DFT results

GaAlBN3 in P3m1, at 4 GPa by GW (G0W0 from PBEsol) -> calculated smallest direct gap 4.740 eV
Cu3Au-type PdCu₃ by PW91 -> lowest optical phonon at the zone centre (negative if imaginary) 152.0 cm⁻¹
AlCu in Pm-3m by LDA -> density of states within about 0.2 eV of the Fermi level 0.347 states/eV per atom, mean Fermi velocity 9.203 10⁵ m/s
CoMn₃Te₄ in #164 by PET-OMat-S (machine-learned potential) (remark: not the ground state) -> bulk modulus 49 GPa
wurtzite SiGe in #186 by PET-OMAD-S (machine-learned potential) -> transverse speed of sound in a polycrystal 3.457 km/s, elastic Debye temperature 412.7 K
Cu2ZnSnS4 in I-42m, +1.6% biaxial strain in the (001) plane by CHGNet 0.3.0 (machine-learned potential) -> energy relative to the unstrained cell 1.005 meV/atom, mean in-plane stress, positive in tension 0.466 GPa
Na₂MgSe₂ in #72 by PBEsol+D3(BJ) (remark: doubtful) -> hole mass (harmonic mean over directions) 0.554 m_e
Cu3TaAs2I2 in Cmm2, at 6 GPa by LDA+U -> calculated band gap 0.00 eV
FeRhO4, sheet by PBE -> work function 7.16 eV
Ga₈As₅Sb₃ in #8, +1.5% uniaxial strain parallel to [001] by PBE -> calculated band gap 0.00 eV
CoNi₃ in #139, +3% uniaxial strain parallel to [001] by r2SCAN -> magnetic moment 0.98 μB per atom; vs experiment: unstrained Co0.25Ni0.75 (alloy, Fm-3m): saturation moment per atom 0.89 μB
Cd3Zn2Se5 in R3m, +0.5% biaxial strain in the (11-20) plane by Stillinger-Weber (force field) -> volume 25.7 Å³ per atom
Cd₅Se₄Te in #44 by r²SCAN+D3(BJ) (remark: doubtful: it includes the strain energy of another functional's geometry) -> formation energy -0.68 eV per atom
Cd₂AsI in #156 by PBE+D3(BJ) -> formation energy -0.27 eV per atom
cubic perovskite BaTiO₃ by GW (G0W0 from PBE) -> calculated band gap 3.09 eV; vs experiment: band gap 3.41 eV (thermal gap from high-temperature equilibrium conductivity (above 600 C), conductivity minimum vs PO2)
NaLiNb₂Se₆ in #146 by PBE -> lowest optical phonon at the zone centre (negative if imaginary) 39.18 cm⁻¹
K₂MnF₄ in #139, +0.75% uniaxial strain parallel to [110] by PBEsol -> largest spin moment on one atom 4.378 μB, energy relative to the unstrained cell 0.088 meV/atom, uniaxial stress, positive in tension 0.318 GPa; vs experiment: unstrained K2MnF4 (K2NiF4 type, I4/mmm): ordered moment 4.54 μB (single crystal, for Mn, 4.2 K, neutron scattering)
Bi-IV in Cmce, +1.8% shear strain between [010] and [100] by TPSS -> calculated band gap 0.00 eV; vs experiment: Bi (phase not stated): band gap 0.8 eV (monolayer, planar honeycomb bonded to SiC(0001), topologically nontrivial gap)
Si2GeO6 in C2 by PBE -> shortest distance from Si to its first shell of neighbours 1.628 Å, longest distance from Si to its first shell of neighbours 1.637 Å
In₂Ga₃AlP₆ in #8 by PBEsol -> density 4.135 g/cm³, mean distance to the nearest neighbour 2.382 Å, lattice constant a 20.55 Å, lattice constant b 3.937 Å, lattice constant c 6.469 Å, β of the conventional cell 90.00 °
Na3As in Fm-3m, -1% uniaxial strain along [110] by PBEsol -> density 2.711 g/cm³, mean distance to the nearest neighbour 3.053 Å, shortest distance from As to its first shell of neighbours 3.052 Å, longest distance from As to its first shell of neighbours 3.066 Å, mean transverse strain 0.323 %; vs experiment: unstrained Na3As (Na3As type, P63/mmc): density 2.37 g/cm³ (X-ray density)
yavapaiite-type BaMoP₂O₈ by LDA (remark: doubtful: differences from other cells or methods may come from unequal k-meshes, smearings or other settings) -> largest spin moment on one atom 1.009 μB; vs experiment: ordered moment 1.42 μB (for Mo, with a calculated covalent form factor, at 1.5 K, by neutron diffraction, on a powder)
InGaSe₂ in #160, under biaxial strain of +2% in the (0001) plane, other dimensions fixed by PBE+D3(BJ) (remark: doubtful: the gap is so narrow that the bands may be crossed or inverted) -> calculated band gap 0.13 eV
Ba₂NbSnO₆ in #123 by PBEsol -> formation energy -2.63 eV per atom
Hg2AgF3 in P-3m1 by SCAN (remark: doubtful: it includes the strain energy of another functional's geometry) -> formation energy -1.01 eV per atom
TaRuRhCo in #47, -1.5% uniaxial strain parallel to [010] by PBEsol -> density of states within about 0.2 eV of the Fermi level 0.880 states/eV per atom, mean Fermi velocity 3.899 10⁵ m/s, energy relative to the unstrained cell 2.324 meV/atom, uniaxial stress, positive in tension -3.794 GPa
rutile GeO₂, biaxially strained by -0.5% in the (001) plane by PBE+D3(BJ)-ATM -> volume 9.5 Å³ per atom; vs experiment: unstrained GeO2 (P42/mnm): volume 9.26 Å³/atom (diffraction)
Cu2OSe in R-3m by PBE -> density of states within about 0.2 eV of the Fermi level 0.454 states/eV per atom, mean Fermi velocity 5.157 10⁵ m/s
ZrSe₂ in #164, -1% uniaxial strain parallel to [11̄00] by HSE06 (remark: doubtful: the step to a band edge, which was taken from another method's bands, may not hold here) -> calculated band gap 0.57 eV; vs experiment: unstrained ZrSe2 (P-3m1): band gap 1.12 eV (single crystal, optical absorption)
cubic perovskite YAlO₃ in #221 by LDA -> elastic constant C44 170.3 GPa, Poisson's ratio (Hill average) 0.213, longitudinal speed of sound in a polycrystal 8.843 km/s, transverse speed of sound in a polycrystal 5.342 km/s, elastic Debye temperature 827.6 K; vs experiment: YAlO3 (Pnma): longitudinal speed of sound 8.13 km/s (at room temperature, from the elastic moduli and density); YAlO3 (perovskite structure, Pnma): transverse speed of sound 4.57 km/s (polycrystal)
YTaAg₂Cu₈ in #160, biaxially strained by +1% in the (0001) plane by r2SCAN -> density of states within about 0.4 eV of the Fermi level 0.417 states/eV per atom, energy relative to the unstrained cell 2.163 meV/atom, mean in-plane stress, positive in tension 2.555 GPa
SnPb3Ge4 in Pmm2 by PBEsol -> volume 30.7 Å³ per atom